Q: What does MS1 give for TiSi2O6 (P-31m)?
A: The volume per atom is 8.7 Å^3/atom.

Q: What does HSE06 give for Sr3GeO5 (P-43m)?
A: The volume per atom is 16.6 Å^3/atom.

Q: What does SevenNet-l3i5 (machine-learned potential) give for the cesium lithium zinc telluride CsLiZnTe2 (P3m1)?
A: The volume per atom is 33.5 Å^3/atom.

Q: What does GGA-PBEsol give for the rubidium chromium fluoride Rb2CrF5 (P4/mmm) (ε_biax = +3% in the (001) plane)?
A: The volume per atom is 19.6 Å^3/atom.
Measurements on unstrained Rb2CrF5 (Pnma) find a volume of 16.11 Å³/atom (diffraction).

Task: estimate the LDA result for the manganese nitride Mn3N (P-6m2).
Answer: volume per atom 8.8 Å^3/atom

Task: estimate the LDA result for Zn3S2Se (R3m) (ε_biax = +4.5% in the (0001) plane).
Answer: volume per atom 21.2 Å^3/atom

Task: estimate the LDA result for the calcium tin lead telluride Ca3Sn2PbTe6 (C2/m).
Answer: volume per atom 31.1 Å^3/atom

Task: estimate the rVV10 result for ordered Sn0.5Ge0.5S0.25Se0.75 (Pm) (ε_biax = +1% in the (001) plane).
Answer: volume per atom 26.6 Å^3/atom